Simulation summary

Crystal  Symmetry  Case  measured  Method  Remark  Result
WMo3Se3S3Te2  Pm  +3% biaxial strain in the (001) plane  -  MACE-MPA-0+D3(BJ) (machine-learned potential)  -  volume 22 Å3/atom
ordered MoS$_{1.5}$Te$_{0.25}$Se$_{0.25}$  -  2D form, +1.5% in-plane biaxial strain  -  PBE  doubtful  conduction band minimum below the vacuum level 4.6 eV
CuPt-ordered Ga$_{0.5}$Al$_{0.5}$As  No. 160  +3.6% [0001] uniaxial strain  -  PBEsol  -  lowest q = 0 optical phonon frequency ν$_{opt}$ (minus sign if imaginary) 67.10 cm-1
Hf2SnSiO8  Pmmm  -  -  r2SCAN  -  harmonic average of the effective mass of holes over crystal directions 2.155 mₑ
tetragonal GaInHgTe$_{4}$  No. 82  biaxially strained by +1.5% in the (001) plane  -  PBE  -  cell length a 6.511 angstrom; c-axis length 12.01 angstrom; crystallographic density D$_{x}$ 5.842 g/cm^3; mean distance to the closest neighbouring atom 2.732 angstrom; shortest Ga–neighbor distance in the first coordination shell 2.675 angstrom; longest Ga bond length in the first coordination shell 2.675 angstrom
tetragonal Bi$_{2}$Ni$_{2}$Pr  No. 129  -  -  PBE  -  formation energy per atom -0.3 eV per atom
monoclinic HfSiO$_{4}$ (hafnium silicate)  No. 12  -  HfSiO4 (I41/amd): highest zone-centre phonon = 1018 cm⁻¹ (Raman spectroscopy)  PBE  without LO-TO splitting  highest Γ-point phonon frequency 815 cm-1
hexagonal ordered In$_{0.25}$Ga$_{0.25}$Al$_{0.5}$N  No. 187  P = 2 GPa  -  r2SCAN  -  average electron effective mass 0.20 mₑ
rhombohedral ordered ZnPbAs$_{1.5}$P$_{0.5}$  No. 160  -  -  PBE  doubtful: it includes the strain energy of another functional's geometry  formation energy per atom 0.0 eV per atom
orthorhombic ordered Ga$_{0.5}$Al$_{0.5}$P$_{0.5}$As$_{0.5}$  No. 25  biaxially strained by +1% in the (001) plane  -  GFN1-xTB (tight binding)  -  volume 22 Å3/atom
cubic VPbO$_{3}$  No. 221  alternating spin-up and spin-down (111) planes  -  PBE  doubtful  energy difference E − E$_{FM}$ (reference initialized as FM) 0.96 meV per V atom
cubic Ti$_{2}$PbSrO$_{6}$  No. 225  +1.5% [111] uniaxial strain  -  PET-OMAD-S (machine-learned potential)  -  total energy per atom referenced to zero strain 2.152 meV per atom; longitudinal stress in uniaxial tension (+) or compression (−) 3.800 GPa
trigonal Al$_{3}$CuCo  No. 156  biaxially strained by +1% in the (11$\bar{2}$0) plane  -  PBEsol  -  volume 14 Å3/atom
monoclinic BiSnCuAu  No. 10  -  -  MACE-MPA-0 (machine-learned potential)  -  Hill shear modulus 18.91 GPa; Young's modulus (Voigt–Reuss–Hill average) 51.85 GPa; isotropic Poisson ratio (VRH) 0.371; aggregate compressional wave velocity V$_{P}$ 2.938 km/s; transverse sound velocity v$_{t}$ of the polycrystalline aggregate 1.331 km/s; Debye temperature from elastic wave velocities 157.4 K
monoclinic NiPS$_{3}$ (nickel phosphorus trisulfide)  No. 12  biaxially strained by +1.5% in the (001) plane  unstrained NiPS3 (C2/m): band gap = 1.6 eV; unstrained NiPS3 (monoclinic layered honeycomb, C2/m): ordered moment = 1.05 μB (for Ni, quoted from earlier experiment)  r2SCAN0  -  calculated smallest valence-to-conduction band gap at the same k-point 4.218 eV; largest atomic spin magnetic moment 1.652 μ_B
trigonal ordered Mg$_{0.25}$Cd$_{0.25}$Zn$_{0.5}$S  No. 156  +3% [0001] uniaxial strain  -  PBEsol+D3(BJ)  -  calculated smallest valence-to-conduction band gap at the same k-point 1.438 eV
orthorhombic ordered Ba$_{0.5}$Sr$_{0.5}$ZrO$_{3}$  No. 38  ε = +2.4% along [001], all other strain components zero  -  r2SCAN  -  average electron effective mass 0.56 mₑ
rutile tin dioxide  -  biaxially strained by +2% in the (001) plane  -  PET-MAD-S 1.6 (machine-learned potential)  -  lowest q = 0 optical phonon frequency ν$_{opt}$ (minus sign if imaginary) 107.9 cm-1
tetragonal TiCa$_{2}$SiO$_{6}$  No. 123  -  -  PBEsol  -  lowest q = 0 optical phonon frequency ν$_{opt}$ (minus sign if imaginary) 31.58 cm-1; direction-averaged optical dielectric constant 5.107; isotropically averaged refractive index n(λ → ∞) 2.260; linear birefringence (e-ray index minus o-ray index) -0.095
orthorhombic Sn$_{2}$Zn$_{3}$Pt$_{3}$  No. 25  biaxially strained by -2% in the (010) plane  -  PBE  doubtful  total energy per atom referenced to zero strain 6.740 meV per atom
orthorhombic SiO$_{2}$ (silica)  No. 20  -  SiO2 (amorphous): Poisson's ratio = 0.17 (glass); SiO2 (amorphous, fused quartz): longitudinal speed of sound = 5970 m/s (ultrasound); SiO2 (amorphous, fused silica): transverse speed of sound = 3800 m/s (298 K, approximate typical value); SiO2 (amorphous, glass): shear modulus = 31 GPa; SiO2 (amorphous, silica glass): Young's modulus = 69 GPa (fibre)  PBE  -  Hill shear modulus 27.88 GPa; Young's modulus (Voigt–Reuss–Hill average) 57.28 GPa; isotropic Poisson ratio (VRH) 0.028; aggregate compressional wave velocity V$_{P}$ 5.204 km/s; transverse sound velocity v$_{t}$ of the polycrystalline aggregate 3.627 km/s
fcc titanium  -  -  -  LDA  doubtful: it includes the strain energy of another functional's geometry  structural energy difference ΔE relative to the hcp phase 55.04 meV per atom
rhombohedral InCu$_{5}$Eu  No. 166  -  a = 5.093, c = 30.557 Å  PBE+U  -  cell length a 5.153 angstrom; c-axis length 30.56 angstrom
pyrochlore calcium pyroniobate  -  biaxially strained by +0.5% in the (110) plane  unstrained Ca2Nb2O7 (Fd-3m): volume = 12.56 Å³/atom (diffraction)  PBEsol  -  volume 13 Å3/atom